Simulation summary

GeSiZr2 in Pmmm by PET-OMat-S (machine-learned potential) -> mean atomic volume 18.8 Å3/atom
TaNbN2 in P3m1 by r2SCAN -> mean atomic volume 13.1 Å3/atom
C3MoN3Ta5 in P3m1, under uniaxial strain of -1% in the [11-20] direction by LDA -> mean atomic volume 10.3 Å3/atom
copper telluride (Cu3Te2) in P4mm by WC -> mean atomic volume 18.9 Å3/atom
sodium iodide (NaI3) in I4/mmm by vdW-DF -> mean atomic volume 43.8 Å3/atom
α-AlLiO2 in R-3m, under uniaxial strain of +1% in the [0001] direction by rigid-ion Morse (force field) -> mean atomic volume 8.0 Å3/atom; vs lab value: unstrained AlLiO2 (P41212): volume 10.52 Å³/atom (diffraction)
Co7Cu in C2/m by MEAM (force field) -> mean atomic volume 11.2 Å3/atom
calcium zinc nitride (CaZn2N2) in P-3m1 by PET-MAD-S 1.6 (machine-learned potential) -> mean atomic volume 12.3 Å3/atom
Li-Au-Pb-Sn compound Li4Au2PbSn in R3m by PBEsol -> mean atomic volume 17.3 Å3/atom
GeN8Si5 in I-4, biaxially strained by +3% in the (100) plane by PBEsol -> mean atomic volume 10.1 Å3/atom
SSeTeZn3 in P3m1 by MACE-MPA-0 (machine-learned potential) -> mean atomic volume 24.4 Å3/atom
zirconium tungsten titanium carbide (ZrW3TiC5) in R3m by PBEsol -> mean atomic volume 10.6 Å3/atom